Computed values

| Formula | Space group | System | Method | Remark | Result | experimental value |
|---|---|---|---|---|---|---|
| Hf2Zr3Ti2N7 | C2/m, monoclinic | - | DFT (PBE) | doubtful: it includes the strain energy of another functional's geometry | E_form -1.79 eV/atom | - |
| PbSrTi2O6 | P4/mmm, tetragonal | - | DFT (PBE) | without LO-TO splitting | maximum zone-center phonon frequency (no LO-TO splitting) 690 cm⁻¹ | - |
| LuAg | Pm-3m, cubic | - | MACE-MPA-0 (machine-learned potential) | - | bulk modulus B0 76 GPa | - |
| InGa2AlSb4 | R3m, rhombohedral | - | DFT (PBEsol) | doubtful | stiffness matrix element C44 23.83 GPa; Poisson's ratio (Voigt–Reuss–Hill average) 0.282; Vickers hardness (empirical model) 3.785 GPa; polycrystalline longitudinal sound velocity 3.960 km s⁻¹; polycrystalline shear wave velocity 2.181 km s⁻¹; θD from elastic constants 232.2 K | - |
| Eu2CdAs2 | Cmc21 | - | PBE+U | - | largest atomic spin magnetic moment 6.740 Bohr magnetons | ordered moment 7 μB (single crystal, for Eu, 1.8 K, magnetization saturated at about 3 T) |
| Tl2Ga2SeTe3 | Fmm2, orthorhombic | - | rev-vdW-DF2 | doubtful: it includes the strain energy of another functional's geometry | E_form -0.39 eV/atom | - |
| HfNbTi2O8 | Pmmm, orthorhombic | (100) plane strained biaxially by +1% | DFT (PBE) | - | maximum first-shell Hf–neighbour separation r_max 2.091 angstrom; (100) out-of-plane strain -0.705 % | - |
| Ta2NbN3 | P-6 | - | SevenNet-0 (machine-learned potential) | - | stiffness matrix element C44 107.3 GPa; Poisson's ratio (Voigt–Reuss–Hill average) 0.378; polycrystalline longitudinal sound velocity 5.789 km s⁻¹; polycrystalline shear wave velocity 2.564 km s⁻¹; θD from elastic constants 380.1 K | - |
| Ti2InC | P6_3/mmc, hexagonal | (11-20) plane strained biaxially by +1.5% | PET-OMAD-S (machine-learned potential) | - | volume 15.0 Å³/atom | - |
| PbZnSe2 | - | 2D sheet | DFT-LDA | doubtful | electron affinity 5.24 eV | - |
| ScAlGa2N4 | R3m, rhombohedral | (0001) plane strained biaxially by +0.8% | vdW-DF | - | ΔE vs. the undeformed cell 2.014 meV/atom; average of the two in-plane principal stresses (tension taken as positive) 3.793 GPa | - |
| W | - | - | CHGNet 0.3.0 (machine-learned potential) | - | polycrystalline longitudinal sound velocity 4.214 km s⁻¹; polycrystalline shear wave velocity 1.684 km s⁻¹; θD from elastic constants 224.6 K | longitudinal speed of sound 5410 m/s (polycrystal, drawn), transverse speed of sound 2879 m/s (bcc, polycrystal), Debye temperature 400 K (bcc) |
| InGaAs2 | P3m1 | - | HSE06 hybrid DFT | - | calculated band-gap energy 0.16 eV | Ga0.5In0.5As (alloy, F-43m): band gap 0.72 eV (polycrystal, 300 K, direct, n = 5e16 to 2.5e18 cm-3, photoconductivity) |
| SrPd2AsBi | I4mm | - | DFT-LDA | doubtful: it includes the strain energy of another functional's geometry | E_form -0.66 eV/atom | - |
| WMo3O12 | - | 2D sheet, in-plane strain: +1%, biaxial | r2SCAN meta-GGA | - | average nearest-neighbor distance ⟨dNN⟩ 1.769 angstrom; thickness d from the bottommost to the topmost atom 6.270 angstrom; minimum distance from Mo to its nearest neighbors 1.666 angstrom; maximum first-shell Mo–neighbour separation r_max 2.154 angstrom | - |
| Y3NiAlS7 | P6_3, hexagonal | moments aligned ferromagnetically | DFT (PBEsol) | - | magnetization M 0.17 μ_B/atom | - |
| ZrSiC2 | P3m1, trigonal | - | MACE-MPA-0 (machine-learned potential) | without LO-TO splitting | maximum zone-center phonon frequency (no LO-TO splitting) 650 cm⁻¹ | - |
| YIn2N3 | Immm, orthorhombic | - | MACE-MPA-0 (machine-learned potential) | - | E_form -0.43 eV/atom | - |
| SnGeSi2O8 | C2, monoclinic | (001) plane strained biaxially by -3% | PET-MAD-S 1.6 (machine-learned potential) | - | ΔE vs. the undeformed cell 3.377 meV/atom; average of the two in-plane principal stresses (tension taken as positive) -1.197 GPa | - |
| Zn4Se3Te | Pmm2, orthorhombic | - | DFT-LDA | - | θD from elastic constants 269.0 K | - |
| TiS2 | P-3m1, trigonal | (0001) plane strained biaxially by +1% | DFT-LDA | - | mean magnitude of the group velocity on the Fermi surface 3.314 10⁵ m/s; ΔE vs. the undeformed cell 2.031 meV/atom; average of the two in-plane principal stresses (tension taken as positive) 1.891 GPa | - |
| Si5C | P3m1, trigonal | in the unit cell of Ge5C | DFT (PBEsol) | - | average nearest-neighbor distance ⟨dNN⟩ 2.208 angstrom; mean first-shell distance at the Si site 2.341 angstrom | - |
| PTaO4 | Cmmm, orthorhombic | - | SevenNet-0 (machine-learned potential) | - | lowest zone-center optical phonon frequency (negative if imaginary) 15.39 cm⁻¹ | - |
| BiSi3 | Im-3m, cubic | - | r2SCAN meta-GGA | - | lattice parameter a 5.505 angstrom; calculated density 5.837 g/cm3; average nearest-neighbor distance ⟨dNN⟩ 2.753 angstrom; minimum distance from Bi to its nearest neighbors 2.753 angstrom; maximum first-shell Bi–neighbour separation r_max 2.753 angstrom | - |